LiMg2RuH7 (P63/mmc): calculated and measured properties

Volume
- calculated, r2SCAN+rVV10: 9.05 Å³/atom
- calculated, r2SCAN meta-GGA: 9.13 Å³/atom
- expt.: 9.28 Å³/atom (diffraction)